We ran HSE12s+SOC on a (100) slab of BaRh2GeP [No. 107] (8.0 Å film) (remark: doubtful: it includes the strain energy of another functional's geometry) and found that its surface formation energy is 1.17 J m⁻². We ran r2SCAN+D3(BJ)-ATM on a 2D slab of InGa5Se5S [No. 8] (1 layer) and found that its formation enthalpy is -0.65 eV per atom. We ran HSE06 on a 2D slab of SbSeO and found that its calculated width of the largest electronic gap close to EF is 2.106 eV and its calculated occupied-unoccupied gap is 2.106 eV. When Mn replacing Al (Mn_{Al}) (site 4 of 4) in kyanite (Al2SiO5) (1 in 8) is calculated with N12 (remark: doubtful), the calculated width of the largest electronic gap close to EF is 1.448 eV. When undoped Al2SiO5 (kyanite, P-1) is measured, the band gap is 9.4 eV (300 K, normal-incidence specular reflectance). When O replacing F (O_{F}) in thallium hexafluorogermanate [No. 225] (1 in 24) is calculated with HSE06 (remark: doubtful: the cell's symmetry or starting geometry may have kept it from a lower structure), the calculated width of the largest electronic gap close to EF is 3.726 eV and the calculated occupied-unoccupied gap is 1.467 eV. When Ti substituting for Cd in wurtzite CdS [P63mc] (12.5% Ti) is calculated with HSE06, the calculated width of the largest electronic gap close to EF is 1.654 eV, the calculated occupied-unoccupied gap is 0.297 eV, the net spin magnetization integrated over the cell is 2 Bohr magnetons and the largest single-site spin moment (m_max) is 1.459 Bohr magnetons. In the lab, undoped CdS (greenockite, P63mc) shows a band gap of 2.4 eV. When NbCo2 [No. 194] is calculated with HSE06, the calculated energy gap is 0.00 eV. As measured, NbCo2 (MgCu2 type, Fd-3m) has a band gap of 0 eV (a metal, no gap). We ran r2SCAN on FeCo3Ni2 [No. 2] and found that its N(E) within ~0.4 eV of EF is 0.810 states/eV per atom, its spin polarisation near the Fermi level is -66.65 % and its largest single-site spin moment (m_max) is 3.036 Bohr magnetons. We ran HSE06 on a neutral missing Ti atom (V_{Ti}) in Ti6NO [No. 148] (32-atom cell) and found that its N(E) within ~0.4 eV of EF is 0.440 states/eV per atom. We ran HSE06 on a (110) slab of Sr2CdPAs [No. 36] (12.6 Å film) and found that its IP is 3.09 eV. We ran LDA on N replacing S (N_{S}) in CuMn2S4 [No. 227] (12.5% N) and found that its N(E) within ~0.4 eV of EF is 0.556 states/eV per atom, its spin polarisation near the Fermi level is -23.80 %, its net spin magnetization integrated over the cell is 9.724 Bohr magnetons and its largest single-site spin moment (m_max) is 2.365 Bohr magnetons. We ran HSE06 on Ge replacing As (Ge_{As}) (next to 4 Al) in GaAl2As3 [No. 186] (1 in 24) (remark: doubtful: a missing or small moment may come from starting with too little spin, or none) and found that its net spin magnetization integrated over the cell is 0.000 Bohr magnetons and its largest single-site spin moment (m_max) is 0.000 Bohr magnetons. We ran HSE06 on Mo replacing Se (Mo_{Se}) (site 2 of 2) in 3R-gallium selenide (1 in 14) (remark: doubtful: the moment doesn't fit the electron count, so bands are partly filled on this k-mesh) and found that its calculated width of the largest electronic gap close to EF is 1.266 eV, its calculated occupied-unoccupied gap is 0.000 eV, its net spin magnetization integrated over the cell is 3 Bohr magnetons and its largest single-site spin moment (m_max) is 2.389 Bohr magnetons. Experimentally, undoped GaSe (R3m) has a band gap of 2.0 eV. We ran LDA on MgMn5Se6 [No. 189] (remark: doubtful: it includes the strain energy of another functional's geometry) and found that its formation enthalpy is -0.04 eV per atom. When Pt4NiCu4 [No. 139] is calculated with r2SCAN, the lowest optical-branch frequency at the BZ center (negative for an imaginary mode) is 72.55 cm⁻¹. We ran PBEsol on a (110) slab of Co4Pt3Pd2Ni [No. 123] (3.8 Å film) and found that its N(E) within ~0.2 eV of EF is 1.512 states/eV per atom, its spin polarisation near the Fermi level is -69.60 % and its largest single-site spin moment (m_max) is 2.067 Bohr magnetons. We ran PBEsol on Mn substituting for Nb (7-fold site) in Nb5Te4 [I4/m] (1 in 15) (remark: doubtful: it relaxed to a cell whose proportions differ from the given one's by over 8%) and found that its N(E) within ~0.4 eV of EF is 0.593 states/eV per atom, its spin polarisation near the Fermi level is -4.51 %, its net spin magnetization integrated over the cell is 3.717 Bohr magnetons and its largest single-site spin moment (m_max) is 3.373 Bohr magnetons. When Si substituting for Sn (site 2 of 2) in BeCdSn2As4 [I-4] (1 in 8) is calculated with r2SCAN, the lattice parameter a is 5.824 Å, the length of lattice vector c is 11.61 Å, the average bond length at the dopant site (4 nearest neighbors) is 2.388 Å and the relative change in volume per atom is -2.074 %. When RhPdZnAl [No. 99] is calculated with HSEsol, the N(E) within ~0.4 eV of EF is 0.218 states/eV per atom. When a (10-10) slab of CuAuO2 [No. 194] (10.3 Å film) is calculated with r2SCAN, the nearest-neighbor distance averaged over all atoms is 1.932 Å, the vertical distance between the film's topmost and bottommost nuclei is 9.660 Å and the minimum atomic pair distance r_min is 1.901 Å. When Ta2Pd9Ga [No. 123] is calculated with AM05, the N(E) within ~0.4 eV of EF is 0.714 states/eV per atom. When a (001) slab of Ir2Rh [No. 71] (16.2 Å film) is calculated with optB86b-vdW (remark: doubtful: it includes the strain energy of another functional's geometry), the surface formation energy is 3.56 J m⁻². When a (110) slab of Ca3Mg2Al [No. 123] (10.8 Å film) is calculated with r2SCAN+rVV10, the N(E) within ~0.2 eV of EF is 0.756 states/eV per atom. We ran rVV10 on a 2D slab of TeSe2 [No. 166] (2 layers) and found that its calculated energy gap is 0.27 eV.